Computed values

At the LDA level, a neutral O interstitial in cubic Zr3Cu2Zn [Fd-3m, no. 227] (24-atom cell, from the pure elements) (remark: doubtful: it includes the strain energy of another functional's geometry) shows a formation energy of -7.0 eV.

At the LDA level, monoclinic AgBiSeS [P2/m, no. 10] (remark: doubtful: the gap is so narrow that the bands may be crossed or inverted) shows a calculated VBM–CBM gap of 0.1 eV.

At the r2SCAN level, the (0001) surface of hcp Ni [P63/mmc] (16.1 Å film) (remark: doubtful: the cells may be in different spin or electronic states, so their differences needn't come from the stated change) shows a net magnetic moment μ of 0.7 μ_B/atom.

According to LDA, S-site P in berndtite (tin disulfide) [P-3m1, no. 164] (under -1.6% of biaxial strain in the (0001) plane, 5.56% P) (remark: doubtful: the moment doesn't fit the electron count, so bands are partly filled on this k-mesh) has a net magnetic moment of the simulation cell (spin only) of 0.851 μ_B and a highest spin magnetic moment among all atomic sites of 0.363 μ_B.

According to LDA, the (100) surface of Zr2Au [I4/mmm] (9.9 Å film) has a work function of 3.7 eV.

According to PBEsol, Te-site Bi in orthorhombic WSeTe [Pnnm, no. 58] (1 in 8) has a calculated widest gap in the density of states around E_F of 0.480 eV and a calculated HOMO-LUMO energy gap ΔE_HL of 0.000 eV.

At the r2SCAN level, a nanosheet of rhombohedral chromium tribromide (2 layers) shows an ionisation energy of 6.9 eV.

According to PBEsol, a nanosheet of IrRhAs2I2 (remark: doubtful) has a work function of 4.6 eV.

At the PBE level, a film with its surfaces parallel to the (001) planes of hafnium carbide (HfC) (about 12 Å thick, with V for the outermost Hf) (remark: doubtful) shows a density of states within about 0.2 eV of the Fermi energy of 0.258 states/eV per atom.

At the Stillinger-Weber (force field) level, rhombohedral ordered Hg0.5Zn0.5Se0.5Te0.5 [R3m, no. 160] shows a volume of 28 Å3/atom.

According to r2SCAN, the hexagonal ScSn3(0001) surface [P63/mmc, no. 194] (11.3 Å film) has a γ_surf of 0.4 J/m².

According to PBE+D3(BJ), Cd-site Sb in monoclinic ordered Mg0.5Cd0.5Cl2 [C2/m, no. 12] (1 in 6) has a net magnetic moment of the simulation cell (spin only) of 1 μ_B and a highest spin magnetic moment among all atomic sites of 0.360 μ_B.

At the r2SCAN+rVV10 level, the tetragonal VNbO4(110) surface [I41md, no. 109] (9.4 Å film) shows an electron affinity (EA) of 5.2 eV.

According to PBE, the C40 HfSn2(0001) surface (12.6 Å film) has a density of states within about 0.2 eV of the Fermi energy of 0.553 states/eV per atom.

At the PBE level, the trigonal GaAl2Sb3(11-20) surface [P3m1, no. 156] (4.3 Å film) (remark: doubtful: it includes the strain energy of another functional's geometry) shows a γ_surf of 0.4 J/m².

At the LAK level, neutral Al on the P site in trigonal ordered In0.75Al0.25P0.25As0.75 [P3m1, no. 156] (32-atom cell, from the pure elements) (remark: doubtful: it includes the strain energy of another functional's geometry) shows a formation energy of 3.5 eV.

At the PBEsol level, the orthorhombic Hf3CN2(001) surface [Immm, no. 71] (14.5 Å film) shows a γ_surf of 2.8 J/m².

Experimentally, Mg0.5Zn0.5O (alloy) has a band gap of 4.5 eV (film, metastable solid solution). At the HSE06@PBE level, the trigonal ordered Mg0.5Zn0.5O(11-20) surface [P3m1, no. 156] (9.8 Å film) shows a calculated VBM–CBM gap of 3.9 eV.

At the PBE level, a neutral Ge vacancy in rhombohedral germanium telluride (32-atom cell, Te-rich) (remark: doubtful: it includes the strain energy of another functional's geometry) shows a formation energy of 0.7 eV.

At the PBEsol level, the orthorhombic TiAl2(001) surface [Cmcm, no. 63] (3.8 Å film) shows a γ_surf of 1.9 J/m².

At the PBEsol level, trigonal CoNi2Si6 [P-3m1, no. 164] shows a volume of 13 Å3/atom.

According to rigid-ion Morse (force field), MgZnGe2O6 [Cm] has a volume of 11 Å3/atom.

At the RPBE level, tetragonal ordered Hf0.25Zr0.5Ti0.25N [P4/mmm, no. 123] shows a density of states within about 0.4 eV of the Fermi energy of 0.395 states/eV per atom.

At the MS2 level, Sn substituting for Ga (site 2 of 3) in Ga3AlS6 [R3] (1 in 9) (remark: doubtful: the moment doesn't fit the electron count, so bands are partly filled on this k-mesh) shows a net magnetic moment of the simulation cell (spin only) of 0.738 μ_B and a highest spin magnetic moment among all atomic sites of 0.141 μ_B.

At the PET-OMat-S (machine-learned potential) level, a (001)-oriented surface of bridgmanite (magnesium metasilicate) [Pnma, no. 62] (9.5 Å film) shows a γ_surf of 1.3 J/m².

According to r2SCAN, the (0001) surface of Sr3CrN3 [P63/m] (5.2 Å film) has a mean NN distance of 2.088 Å, a vertical distance between the film's topmost and bottommost nuclei of 2.570 Å and a shortest interatomic contact of 1.734 Å.

Experimentally, Mo (Im-3m) has a volume of 15.57 Å³/atom (diffraction). According to PBEsol, cubic molybdenum (Mo) [Im-3m, no. 229] has a volume of 15 Å3/atom.

At the PBEsol level, a neutral Cd vacancy in trigonal SrCd2As2 [P-3m1, no. 164] (under +1.2% of biaxial strain in the (0001) plane (on the ordered crystal's own axes), 30-atom cell) (remark: doubtful: the moment doesn't fit the electron count, so bands are partly filled on this k-mesh) shows a calculated HOMO-LUMO energy gap ΔE_HL of 0.000 eV.

At the PBE+D3(BJ) level, S-site Bi in trigonal ordered SnS0.5Se1.5 [P3m1, no. 156] (1 in 4) shows a unit cell dimension a of 3.839 Å, a unit-cell parameter c of 11.82 Å, an average bond length at the dopant site (3 nearest neighbors) of 2.869 Å and a change in cell volume per atom of 1.547 %.

According to PBEsol, the tetragonal ordered AlP0.2As0.8(100) surface [I-4, no. 82] (13.4 Å film) has a mean NN distance of 2.420 Å, a vertical distance between the film's topmost and bottommost nuclei of 12.64 Å and a shortest interatomic contact of 2.375 Å.

According to r2SCAN, the hexagonal ZrWC2(11-20) surface [P-6m2, no. 187] (9.1 Å film) has a calculated VBM–CBM gap of 0.0 eV.

According to PBEsol+D3, a nanosheet of rhombohedral Sb2SSeTe [R3m, no. 160] (2 layers) has a calculated minimum vertical band gap of 0.454 eV.